Simulation summary

Formula & Symmetry & System & experiment & Theory & Remark & Result \\
\hline
VZrN$_{2}$ & P-3m1 & C$_{i}$ (q = 0), -4.5% biaxial epitaxial strain on (0001) (ordered-phase indexing), 36-atom simulation cell, elemental phases as reference & - & SevenNet-0 (machine-learned potential) & - & formation energy 3.72 eV \\
Cu3N & Pm-3m & C substituting for N, 1 in 8 & - & DFT-r2SCAN & - & a-axis length 3.797 Å; avg. dopant–NN distance (6 neighbors) 1.890 Å; change in average atomic volume 0.073 % \\
CaSrGe & Pnma & V$_{Ca}$ (q = 0), relative to the pure elements, supercell of 24 atoms & - & PET-OMat-S (machine-learned potential) & - & formation energy 2.02 eV \\
VTaO$_{5}$ & P2$_{1}$/m & - & - & r²SCAN0 & - & theoretical widest gap in the density of states around E$_{F}$ 4.096 eV; theoretical E$_{LUMO}$ − E$_{HOMO}$ 4.096 eV \\
HfZrCN & R3m & neutral He interstitial, 28-atom cell & - & DFT-r2SCAN & - & electronic density of states near the Fermi level (within about 0.4 eV) 0.227 states/eV per atom \\
NiPtSi$_{2}$ & Pm & V$_{Si}$ (q = 0) (next to 2 Ni, 4 Pt and 4 Si), relative to the pure elements, supercell of 24 atoms & - & DFT-r2SCAN & - & formation energy 0.63 eV \\
TiZrSr$_{2}$O$_{6}$ & I4/m & - & - & DFT-r2SCAN & - & orientationally averaged electronic relative permittivity ε$_{r}$,∞ 4.841; polarization-averaged long-wavelength refractive index 2.200; optical anisotropy Δn (n$_{e}$ − n$_{o}$) 0.015 \\
HgCo$_{2}$Ti & Fm-3m & - & - & DFT-r2SCAN & - & average band velocity magnitude at E$_{F}$ 2.858 10⁵ m/s \\
Pt2SSeTe2 & Pm & - & - & DFT-PBE & doubtful: it includes the strain energy of another functional's geometry & formation energy per atom -0.29 eV per atom \\
AlCo$_{2}$Ta & P4/mmm & Cu$_{Co}$, doped with 6.25% copper & - & DFT-PBEsol & - & electronic density of states near the Fermi level (within about 0.4 eV) 0.708 states/eV per atom \\
ordered Si$_{0.5}$Ge$_{0.3}$Sn$_{0.2}$ & Imm2 & - & - & DFT-PBEsol & - & volume 23.4 Å^3/atom \\
A15 Nb3Pt & Pm-3n & Pd substituting for Pt, 1 in 8 & - & SevenNet-l3i5 (machine-learned potential) & - & energy of substitution 0.90 eV \\
HfVO4 & - & sheet & - & RPBE & doubtful & electronic density of states near the Fermi level (within about 0.4 eV) 0.428 states/eV per atom; spin polarization P close to the Fermi level 99.66 % \\
ordered Ba$_{0.5}$Ca$_{0.5}$Ga$_{4}$ & Cmmm & - & - & DFT-PBE & - & formation energy per atom -0.39 eV per atom \\
SnTiS$_{4}$ & P2/m & Hf$_{Ti}$, sublattice concentration 1/4 & - & PBE+D3(BJ) & - & a-axis length 5.654 Å; b 3.548 Å; c lattice constant 6.281 Å; avg. dopant–NN distance (6 neighbors) 2.552 Å; change in average atomic volume 2.565 % \\
2H graphite (carbon) & - & two-dimensional crystal, 3L & C (graphene, P63/mmc): work function = 4.6 eV (monolayer) & DFT-r2SCAN & doubtful & WF 4.36 eV \\